Simulation summary

crystal	symmetry	case	method	remark	refractive index	birefringence	observed
wolframite-type MgWO<sub>4</sub>	P2/c	-	B3LYP	of the electrons alone, at long wavelengths	1.98	0.192	refractive index 2.016 (at 1064 nm, middle principal value, prisms)
chalcopyrite AgGaS<sub>2</sub>	I-42d	-	RPBE	of the electrons alone, at long wavelengths	2.63	0.0374	refractive index 2.32 (chalcopyrite), size of the birefringence 0.054 (ne < no)
CaWO4	I41/a	on the r2SCAN structure	r²SCAN with spin-orbit coupling, by independent particles and with the shift to HSE06's gap, at long wavelengths	-	1.98	0.0425	refractive index 1.92 (tetragonal, anisotropic), size of the birefringence 0.016 (scheelite, single crystal, at 589 nm)
rock-salt CaSe	-	-	RPBE	of the electrons alone, at long wavelengths	2.33	0.000	refractive index 2.274 (B1, at 589 nm)
BaCuB2O5	C2	-	PBEsol+U	of the electrons alone, at long wavelengths, on the crystal relaxed again in that	1.80	0.209	-
chalcopyrite CdSiAs<sub>2</sub>	-	-	LDA	of the electrons alone, at long wavelengths	3.71	0.0239	-
chalcopyrite ZnSnP2	I-42d	-	PBE	of the electrons alone, at long wavelengths	3.54	0.00601	-
Sr2Nb2O7	Cmc21	-	revPBE	of the electrons alone, at long wavelengths	2.12	0.163	refractive index 2.06 (at 589 nm, least principal value)
MgTa2O6	P42/mnm	-	PBE+D3	of the electrons alone, at long wavelengths	2.25	0.104	refractive index 2.07 (in the basal plane, direct focusing in a polarizing microscope)
β-Bi<sub>2</sub>Mo<sub>2</sub>O<sub>9</sub>	-	-	HSE06	of the electrons alone, at long wavelengths	2.12	0.0322	-
NiO	Fm-3m	-	PBEsol	of the electrons alone, at long wavelengths	4.73	0.000	refractive index 2.37 (at 671 nm), size of the birefringence 0.003 (at 590 nm, thin layer, single antiferromagnetic domain below Néel temperature, optic axis [111], approximate)
aragonite CaCO<sub>3</sub>	Pnma	-	r²SCAN+D3	of the electrons alone, at long wavelengths	1.67	0.160	refractive index 1.632 (aragonite, at 589 nm, mean of principal indices), size of the birefringence 0.15 (aragonite, single crystal, at 589 nm)
CaTe<sub>2</sub>O<sub>5</sub>	P2<sub>1</sub>/c	-	HSE06+D3	of the electrons alone, at long wavelengths	1.87	0.149	-
Zn2Te3O8	C2/c	-	HSEsol	of the electrons alone, at long wavelengths	1.97	0.227	-
oldhamite (CaS)	-	structure relaxed with r2SCAN+D4	r²SCAN	of the electrons alone, at long wavelengths	2.15	0.000	-
Ca<sub>2</sub>Ta<sub>2</sub>O<sub>7</sub>	C2	-	r²SCAN	of the electrons alone, at long wavelengths	2.07	0.0122	-